BaCu4TiO(PO4)4 (P4212): theory against experiment

Volume
- calculated, r2SCAN: 12.21 Å³/atom
- calculated, r2SCAN+U: 12.21 Å³/atom
- expt.: 12.16 Å³/atom (294 K, diffraction)